1. Si2CN4 (1 0 0) in Aea2, film thickness 5.5 Å: HSE06@PBE calculated band gap Eg 4.98 eV
2. gallium aluminum arsenide Ga2AlAs3 in P3m1, (11-20) surface, film thickness 6.1 Å: DFT (r2SCAN) calculated band gap Eg 0.58 eV
3. CrMoCN (11-20) in P3m1, film thickness 8.4 Å: vdW-DF-cx (remark: doubtful) calculated band gap Eg 0.00 eV
4. BiSbSeTe2 in R3m, nanosheet, layer count 1: HSEsol calculated band gap Eg 1.35 eV
5. α-quartz SiO2 (0001) in P3_221, film thickness 7.3 Å: DFT (PBEsol) calculated band gap Eg 3.58 eV [experiment: bulk SiO2 (hexagonal, P3121): band gap = 8.9 eV (direct)]
6. manganese chloride MnCl3 in P3_212: hybrid DFT (HSE06) (remark: not the ground state) calculated band gap Eg 1.53 eV
7. Sn2SeTe (11-20) in R-3m, film thickness 8.6 Å: hybrid DFT (HSE06) calculated band gap Eg 0.94 eV
8. body-centered cubic Au (0 0 1), film thickness 14.9 Å: DFT (PBE) calculated band gap Eg 0.00 eV [experiment: bulk Au (Fm-3m): band gap = 0 eV (a metal, no gap)]
9. SnGeTe2 (0 1 0) in Cm, film thickness 4.3 Å: hybrid DFT (HSE06) calculated band gap Eg 0.90 eV
10. ScGeSbTe4 in R3m: r2SCAN+rVV10 calculated band gap Eg 0.00 eV
11. indium gallium selenide InGaSe2 in P3m1: PBE+D3(BJ) calculated band gap Eg 0.33 eV
12. Ti2CO (10-10) in R-3m, film thickness 4.3 Å: DFT (PBE) calculated band gap Eg 0.00 eV
13. defect chalcopyrite ZnGa2Se4: DFT (PBE) calculated band gap Eg 1.38 eV [experiment: band gap = 2.2 eV (defect chalcopyrite, 298 K, approximate)]
14. reidite (ZrSiO4) in I4_1/a: HSE06@PBE calculated band gap Eg 6.43 eV [experiment: ZrSiO4 (phase not stated): band gap = 6.5 eV (approximate)]
15. TiMoGe2Si2 (1 0 0) in C2, film thickness 6.3 Å: vdW-DF-cx calculated band gap Eg 0.00 eV
16. Al2PAs (1 1 0) in Pmn2_1, film thickness 6.8 Å: HSE06@PBE calculated band gap Eg 2.51 eV
17. intermetallic ZrZn3 in P6_3/mmc: DFT (PBEsol) calculated band gap Eg 0.00 eV
18. thallium gallium selenide TlGaSe2 in I4/mcm: mBJ calculated band gap Eg 1.15 eV [experiment: TlGaSe2 (C2/c): band gap = 1.93 eV (indirect)]
19. lithium phosphide Li3P in P6/mmm: HSE06@PBE calculated band gap Eg 1.58 eV
20. WMoS2Se2 in Pm, sheet, 2 layers: GLLB-SC calculated band gap Eg 1.85 eV [experiment: WMoS2Se2 (alloy, P63/mmc): optical gap = 1.74 eV (nanostructure, UV-Vis absorbance)]
21. indium gallium oxide InGaO3 in R-3, (0001) surface, film thickness 14.1 Å: DFT (PBEsol) calculated band gap Eg 1.70 eV [experiment: bulk InGaO3 (β-Ga2O3 type, C2/m): band gap = 3.3 eV (approximate)]
22. Pt2S2SeTe (0 1 0) in Cm, film thickness 5.6 Å: DFT (PBE) calculated band gap Eg 0.00 eV
23. tungsten molybdenum oxide WMoO6 in Pmn2_1, nanosheet, layer count 1: HSE06@PBE calculated band gap Eg 2.75 eV
24. monoclinic NaOH in P21/m: DFT (r2SCAN) calculated band gap Eg 3.74 eV
25. LaMn2Ge2 in I4/mmm, (101) surface, 3.8 Å film: DFT (PBEsol) calculated band gap Eg 0.00 eV
26. B2 NiAl in Pm-3m: revPBE calculated band gap Eg 0.00 eV [experiment: band gap = 0 eV (CsCl structure, metallic, no gap)]
27. Cd5Se2Te3 (1 0 0) in I-4m2, film thickness 4.5 Å: PBEsol+D3 calculated band gap Eg 2.00 eV [experiment: bulk CdSe0.4Te0.6 (alloy): band gap = 1.32 eV (minimum of gap versus composition)]
28. Ge (1 1 0), H-terminated 4.0 Å slab: DFT (PBEsol) calculated band gap Eg 1.79 eV
29. ruthenium carbide RuC2 in Pmmn, (1 0 0) surface, film thickness 3.8 Å: DFT (PBEsol) calculated band gap Eg 0.00 eV
30. tungsten molybdenum sulfide WMoS4 in Pmma: WC calculated band gap Eg 0.82 eV [experiment: WMoS4 (alloy, P63/mmc): band gap = 1.4 eV (photoluminescence at ambient conditions)]
31. hafnium titanium oxide HfTiO4 in I-4m2: HSEsol calculated band gap Eg 3.73 eV [experiment: HfTiO4 (orthorhombic, Pbcn): optical gap = 3.42 eV (film, as deposited, indirect allowed transition, XPS Hf:Ti 0.48:0.52, optical absorption)]
32. WSeTe in P6_3mc: r2SCAN+rVV10 calculated band gap Eg 0.79 eV